With hybrid DFT (HSE06), we obtain for Ti2W2Co2CuAg (space group Pm, #6) (SL with (m, n) = (2, 2)) a calculated Eg of 0.0 eV.
Experiment gives ZnS (F-43m) a band gap of 3.66 eV (zincblende, 300 K). With DFT (r2SCAN), we obtain for zinc-blende ZnS (space group F-43m) a calculated Eg of 2.7 eV.
Calculations on ZrSnS2Te2 (space group Cc, #9) with hybrid DFT (HSE06) yield a calculated Eg of 0.0 eV.
Calculations on Ni2Al3 (space group I4/mmm, #139) with HSE03 yield a calculated Eg of 0.0 eV.
With PBE0, we obtain for AuInGeSe2S2 (space group C2, #5) (SL with (m, n) = (1, 1)) a calculated Eg of 2.2 eV.
Calculations on Mn2CoAl (space group F-43m) with hybrid DFT (HSE06) yield a calculated Eg of 0.0 eV.
Calculations on HfTiN (space group P2/m, #10) with hybrid DFT (HSE06) yield a calculated Eg of 0.0 eV.
With DFT (r2SCAN), we obtain for Ni5CuSb2 (space group R-3m, #166) a calculated Eg of 0.0 eV.
Measurements on GaP0.5As0.5 (alloy, F-43m) find a band gap of 2.05 eV. Calculations on Ga2AsP (space group Pmc21) (1 + 1 superlattice) with hybrid DFT (HSE06) yield a calculated Eg of 1.7 eV.
Calculations on Fe2CuCo2NiGa2 (space group P-4m2, #115) with DFT (r2SCAN) yield a calculated Eg of 0.0 eV.
Calculations on Mg4Ru2CuAg (space group P4/mmm, #123) (SL with (m, n) = (1, 1)) with HSE12s yield a calculated Eg of 0.0 eV.
Calculations on a two-dimensional (2D) nanosheet of HfBiTe (parallel-stacked bilayer, Te on top of Hf) with DFT-LDA yield a calculated Eg of 0.0 eV.
Calculations on Ta2Pd5Ir5 (space group P2/m, #10) (SL with (m, n) = (1, 1)) with HISS yield a calculated Eg of 0.0 eV.
With hybrid DFT (HSE06), we obtain for aluminum monoselenide (AlSe) (space group Fm-3m, #225) a calculated Eg of 0.0 eV.
When KBr (Fm-3m) is measured, the band gap is 7.5 eV. With QSGW, we obtain for rock salt potassium bromide (space group Fm-3m, #225) a calculated Eg of 8.0 eV.
With M11, we obtain for ordered ZnS0.25Se0.25Te0.5 (space group I-4, #82) a calculated Eg of 6.8 eV.
Calculations on LaYZn2As2O2 (space group P4mm, #99) (SL with (m, n) = (1, 1)) with DFT (PBEsol) yield a calculated Eg of 0.7 eV.
With TPSS, we obtain for CaRu2Ni3 (space group P6/mmm, #191) a calculated Eg of 0.0 eV.
Calculations on Ti3Te (space group Cmcm, #63) with DFT (r2SCAN) yield a calculated Eg of 0.0 eV.
With HSE12s+SOC, we obtain for AgAuIn2 (space group P21/c) (2 + 2 superlattice) a calculated Eg of 0.0 eV.
Calculations on Fe2CoPdNi4 (space group P4/mmm, #123) (SL with (m, n) = (1, 1)) with WC yield a calculated Eg of 0.0 eV.
Calculations on Ge4N4SO (space group Cm, #8) with GW (G₀W₀@HSE06) yield a calculated Eg of 5.0 eV.
In experiments on CuAl0.5Ga0.5O2 (alloy, R-3m), the band gap is 2.84 eV (optical absorption). Calculations on ordered CuAl0.5Ga0.5O2 (space group P-6m2, #187) (SL with (m, n) = (2, 2)) with DFT (r2SCAN) yield a calculated Eg of 1.6 eV.
Measurements on Mg0.5Zn0.5O (alloy) find a band gap of 4.5 eV (film). Calculations on ordered Mg0.5Zn0.5O (space group P3m1, #156) (SL with (m, n) = (2, 2)) with r2SCAN+rVV10 yield a calculated Eg of 2.1 eV.